monoclinic magnesium gold hafnium oxide (MgAu$_{2}$HfO$_{4}$) (space group C2/c) by a hybrid's calculation of manganese's light (HSE06 ΔSCF on r²SCAN+U's structure, scaled to measurement) => energy of Mn²⁺'s emission 1.63 eV
tetragonal ZrHf$_{2}$Ca$_{2}$C$_{3}$O$_{2}$ (space group I4/mmm) by r²SCAN => magnetic moment 0.0 μB per atom
θ-TaN by r²SCAN+rVV10 => volume 11 Å³ per atom; vs measured: volume = 10.78 Å³/atom (diffraction)
hexagonal K-Th-Pt compound KThPt$_{4}$ (space group P6/mmm) by r²SCAN => share of the equilibrium shape on {100} 0.0 %
orthorhombic Ga$_{3}$BO$_{6}$ (space group Pnma) by r²SCAN => formation energy -2.2 eV per atom
trigonal calcium vanadium oxide (Ca$_{5}$V$_{3}$O$_{13}$) (space group P$\bar{3}$) by r²SCAN+U => magnetic moment 0.0 μB per atom
triclinic Ga$_{2}$Si$_{2}$O$_{7}$ (space group P$\bar{1}$), non-spin-polarized by HSE => volume 11 Å³ per atom
triclinic IrRu$_{7}$La$_{3}$BaB$_{8}$ (space group P$\bar{1}$) by r²SCAN => formation energy -0.6 eV per atom
cubic mercury zinc telluride (HgZn$_{3}$Te$_{4}$) (space group P$\bar{4}$3m) by r²SCAN+rVV10 => calculated band gap 1.1 eV
monoclinic cadmium zirconium tin oxide (CdZrSn$_{5}$O$_{13}$) (space group C2/m) by HSE => calculated least direct gap 2.94 eV, calculated band gap with spin-orbit coupling 2.94 eV, density 6.68 g/cm³, energy above competing phases 31 meV/atom
monoclinic lutetium zirconium cobalt silicide (LuZrCo$_{2}$Si$_{2}$) (space group P2$_{1}$/m) by r²SCAN => volume 15 Å³ per atom
hexagonal lithium rhenium nitride (LiReN$_{2}$) (space group P6$_{3}$/mmc) by r²SCAN => bulk modulus 202 GPa
nickel fluorosilicate (space group R-3, No. 148) by r²SCAN+U+rVV10 => density 4.00 g/cm³, energy above competing phases -42 meV/atom
rhombohedral magnesium nickel telluride (Mg$_{4}$NiTe$_{4}$) (space group R3m) by HSE => calculated least direct gap 1.42 eV
tetragonal Mg-Ni-In compound Mg$_{2}$NiIn$_{8}$ (space group P4/mmm) by r²SCAN => formation energy -0.1 eV per atom
cubic tungsten nickel gallium carbide (W$_{3}$NiGa$_{2}$C) (space group Fd$\bar{3}$m) by GGA-PBEsol => density 14.33 g/cm³, energy above competing phases 80 meV/atom, states at Fermi level 0.53 per eV per atom
monoclinic zinc ruthenium tungsten oxide (Zn$_{3}$RuW$_{4}$O$_{16}$) (space group P2/c) by r²SCAN+U => volume 11 Å³ per atom
tetragonal Zr-Ag-In compound Zr$_{5}$AgIn$_{2}$ (space group I4/mcm), (210) surface by r²SCAN => work function 4.0 eV
triclinic Ta$_{2}$Zr$_{3}$Hf$_{3}$O$_{6}$N$_{2}$S$_{8}$ (space group P1), N$_\text{O}$ defect by the study of a defect (r²SCAN, along one configuration coordinate) => width of the defect's emission band at half its height, at 300 K 0.39 eV, defect's Huang-Rhys factor 12.2
hexagonal Tc-Pd compound Tc$_{3}$Pd$_{4}$ (space group P6$_{3}$/m) by r²SCAN => density 11.76 g/cm³, cohesive energy 5.12 eV/atom, states at Fermi level 0.55 per eV per atom
Sr3YBiSe3 (space group I-43m) by r²SCAN => magnetic moment 0.0 μB per atom
orthorhombic Y-Cu-Al compound Y$_{3}$Cu$_{2}$Al$_{9}$ (space group Immm), (012) surface by r²SCAN => surface energy 1.4 J/m²
monoclinic Mo$_{2}$CsO$_{4}$F$_{5}$ (space group C2/c) by HSE06+D3 => calculated band gap 4.9 eV
orthorhombic iridium copper hydride (IrCu$_{3}$H) (space group Imma) by r²SCAN => shear modulus 70 GPa, Young's modulus 189 GPa
rhombohedral strontium beryllium thorium fluoride (Sr$_{6}$BeTh$_{6}$F$_{30}$) (space group R$\bar{3}$), (21$\bar{3}$1) surface by r²SCAN+rVV10 => surface energy 0.9 J/m²
monoclinic SrSi$_{4}$O$_{9}$ (space group P2$_{1}$) by PBE0 => magnetic moment 0.0 μB per atom
orthorhombic Pt$_{4}$LiCs$_{7}$Br$_{8}$Cl$_{16}$ (space group Cmm2) by r²SCAN => magnetic moment 0.0 μB per atom
Ir2Sb2TeS (space group P21), (110) surface by r²SCAN+rVV10 => surface energy 0.9 J/m²
orthorhombic barium magnesium telluride (Ba$_{2}$MgTe$_{3}$) (space group Pnma) by HSE => calculated band gap 2.2 eV
rhombohedral rubidium thallium tin oxide (Rb$_{3}$TlSn$_{4}$O$_{6}$) (space group R3) by r²SCAN => magnetic moment 0.0 μB per atom
kyawthuite (BiSbO$_{4}$) by r²SCAN+rVV10 => calculated least direct gap 3.55 eV
orthorhombic Ir$_{3}$Sb$_{2}$Te$_{9}$ (space group Cmcm) by r²SCAN => formation energy -0.2 eV per atom